Calculated properties

crystal	symmetry	system	method	result	lab value
monoclinic Sn2AsPCl2	Pm, No. 6	two-dimensional crystal, 1 layer	r²SCAN+D3(BJ)	calculated minimum direct band gap 1.976 eV	-
rhombohedral GaS	R-3m, No. 166	two-dimensional crystal, 3 layers	HSE06@PBE	calculated minimum direct band gap 2.730 eV	GaS (3-layer polytype, R-3m): band gap 2.55 eV (film, room-temperature photoluminescence)
monoclinic Hf2ZrTiO8	Pm, No. 6	point defect Hf_i^{0}, 24-atom cell, from the pure elements	SevenNet-l3i5 (machine-learned potential)	formation energy 1.69 eV	-
monoclinic La2Pd2ZnSn	Pc, No. 7	point defect Pd_Sn^{0}, 24-atom cell	GGA-PBEsol	mean density of states in a window of roughly ±0.4 eV centred on E_F 0.673 states/eV per atom	-